{"compound": "Al3Pt2", "space_group": "P-3m1", "system": "pressurized to 16 GPa", "method": "GGA-PBE", "ρλ figure of merit for c-axis transport [10⁻¹⁶ Ω m²]": 26.66}
{"compound": "ordered Ca0.5Sr0.5HfO3", "space_group": "Pmm2", "method": "GGA-PBE", "electron effective mass m* [m_e]": 0.65}
{"compound": "ordered Mg0.5Zn0.5GeO3", "space_group": "R3", "system": "biaxially strained by +1.5% in the (0001) plane", "method": "SevenNet-0 (machine-learned potential)", "energy difference ΔE with respect to the unstrained lattice [meV atom⁻¹]": 5.598, "average in-plane stress (tensile positive) [GPa]": 5.758}
{"compound": "LiTaO3", "space_group": "R-3c", "method": "GGA-PBE", "remark": "doubtful: it includes the strain energy of another functional's geometry", "enthalpy of formation [eV atom⁻¹]": -2.8, "experimental value": "LiTaO3 (rhombohedral, R3c): formation enthalpy = -1416 kJ/mol (powder, 298 K, oxide melt solution calorimetry with thermochemical cycle)"}
{"compound": "CsTlCl3", "space_group": "Fm-3m", "system": "+2% uniaxial strain along [111], other dimensions held", "method": "GGA-PBE", "direction-averaged hole mass mh (harmonic mean) [m_e]": 0.663, "energy difference ΔE with respect to the unstrained lattice [meV atom⁻¹]": 0.752, "uniaxial stress σ (positive in tension) [GPa]": 0.301}
{"compound": "ZnCdCu4Si2Se8", "space_group": "Pm", "method": "PET-OMat-S+D3(BJ) (machine-learned potential)", "VRH shear modulus G [GPa]": 26.59, "aggregate Young's modulus Y (VRH) [GPa]": 70.70}
{"compound": "AsGaSn2Y2", "space_group": "Amm2", "method": "GGA-PBE", "a-axis lattice constant [Å]": 6.168, "b [Å]": 4.415, "cell length c [Å]": 10.67, "density [g/cm3]": 6.402, "average distance from each atom to its closest neighbor [Å]": 2.978}
{"compound": "O5TaV", "space_group": "I4mm", "method": "LDA", "remark": "doubtful: it includes the strain energy of another functional's geometry", "enthalpy of formation [eV atom⁻¹]": -2.8}
{"compound": "ordered Sn0.5Ge0.5O", "space_group": "Cmc21", "system": "pressurized to 3 GPa", "method": "optB88-vdW", "direction-averaged hole mass mh (harmonic mean) [m_e]": 1.349}
{"compound": "CuInO2", "space_group": "P4mm", "system": "pressurized to 12 GPa", "method": "PET-OMat-S (machine-learned potential)", "average volume per atom [A^3/atom]": 11, "experimental value": "CuInO2 (R-3m) at ambient pressure: volume = 13.60 Å³/atom (diffraction)"}
{"compound": "IrO4Ru", "space_group": "Cmmm", "method": "LDA", "remark": "without LO-TO splitting", "maximum zone-center phonon frequency (no LO-TO splitting) [cm⁻¹]": 763}
{"compound": "Al3P2As", "space_group": "Imm2", "method": "r²SCAN", "calculated minimum direct band gap [eV]": 1.907}
{"compound": "BaSnN2C2S2Cl2", "space_group": "Pm", "system": "-0.8% biaxial strain in the (001) plane", "method": "GGA-PBEsol", "remark": "doubtful", "direction-averaged hole mass mh (harmonic mean) [m_e]": 0.914}
{"compound": "O6PbSrZr2", "space_group": "Pmm2", "method": "LDA", "calculated minimum direct band gap [eV]": 3.368}
{"compound": "ordered MoS1.5Te0.5", "system": "nanosheet", "method": "GGA-PBEsol", "VBM depth below vacuum [eV]": 5.4}
{"compound": "H9ReSr", "space_group": "P63/mmc", "method": "GGA-PBE", "remark": "without LO-TO splitting", "maximum zone-center phonon frequency (no LO-TO splitting) [cm⁻¹]": 2096}
{"compound": "GeNiSi", "space_group": "F-43m", "method": "GGA-PBEsol", "density of states within about 0.2 eV of the Fermi energy [states/eV per atom]": 0.327, "mean Fermi velocity ⟨vF⟩ [10⁵ m/s]": 7.558}
{"compound": "C", "space_group": "Fd-3m", "system": "at 4 GPa", "method": "GGA-PBE", "static relative permittivity": 6, "experimental value": "C (Fd-3m) at ambient pressure: static permittivity = 5.7 (roughly)"}
{"compound": "WMoTe4", "system": "sheet", "method": "GGA-PBE", "VBM depth below vacuum [eV]": 4.8}
{"compound": "CeO", "space_group": "Fm-3m", "method": "r²SCAN", "remark": "doubtful", "density of states within about 0.2 eV of the Fermi energy [states/eV per atom]": 0.924}
{"compound": "BiLiO3", "space_group": "R-3c", "system": "pressurized to 5 GPa", "method": "GGA-PBEsol", "electron effective mass m* [m_e]": 0.54}
{"compound": "ordered CdAl0.5In1.5O4", "space_group": "R-3m", "system": "biaxially strained by +1.2% in the (0001) plane", "method": "GGA-PBE", "average volume per atom [A^3/atom]": 14}
{"compound": "VSn2", "space_group": "P6422", "system": "+3.6% uniaxial strain along [0001]", "method": "GGA-PBEsol", "density of states within about 0.2 eV of the Fermi energy [states/eV per atom]": 0.662, "spin polarisation near the Fermi level [%]": 24.74, "maximum site-projected spin moment [μ_B]": 0.707, "energy difference ΔE with respect to the unstrained lattice [meV atom⁻¹]": 12.78, "uniaxial stress σ (positive in tension) [GPa]": 6.043}
{"compound": "TiSnS4", "space_group": "P3m1", "system": "-2% biaxial strain in the (0001) plane", "method": "GGA-PBEsol", "remark": "doubtful: the gap is so narrow that the bands may be crossed or inverted", "calculated band gap [eV]": 0.1}
{"compound": "ordered Mg0.5Zn0.5O", "space_group": "R-3m", "system": "biaxially strained by -3% in the (0001) plane", "method": "GGA-PBE", "calculated minimum direct band gap [eV]": 3.164, "experimental value": "Mg0.5Zn0.5O (alloy, P63mc): band gap = 4.5 eV (film)"}
{"compound": "Pb2TiSnO6", "space_group": "P4/mmm", "system": "P4/mmm order with 33% unlike pairs", "method": "optB88-vdW", "average volume per atom [A^3/atom]": 13}
{"compound": "N2OSi2", "space_group": "Cmc21", "system": "biaxially strained by -0.8% in the (001) plane", "method": "LDA", "calculated minimum direct band gap [eV]": 5.859}
{"compound": "ordered PtNiGe0.5Si1.5", "space_group": "Pm", "system": "biaxially strained by -1% in the (100) plane", "method": "GGA-PBE", "density of states within about 0.2 eV of the Fermi energy [states/eV per atom]": 0.256, "energy difference ΔE with respect to the unstrained lattice [meV atom⁻¹]": 2.260, "average in-plane stress (tensile positive) [GPa]": -2.556}
{"compound": "HfSeTe", "space_group": "P3m1", "method": "GGA-PBE", "density of states within about 0.2 eV of the Fermi energy [states/eV per atom]": 0.204, "mean Fermi velocity ⟨vF⟩ [10⁵ m/s]": 4.106}
{"compound": "HgZn2S2Se", "space_group": "P3m1", "method": "HSEsol", "calculated band gap [eV]": 0.4}
{"compound": "CdPbSSe", "space_group": "R3m", "system": "uniaxial strain ε = +1% along [0001]", "method": "GGA-PBEsol", "calculated band gap [eV]": 0.5}
{"compound": "SbSe4V", "space_group": "P-6m2", "system": "+2% biaxial strain in (0001), no Poisson relaxation", "method": "LDA", "density of states within about 0.2 eV of the Fermi energy [states/eV per atom]": 0.501, "spin polarisation near the Fermi level [%]": -21.88, "maximum site-projected spin moment [μ_B]": 1.198}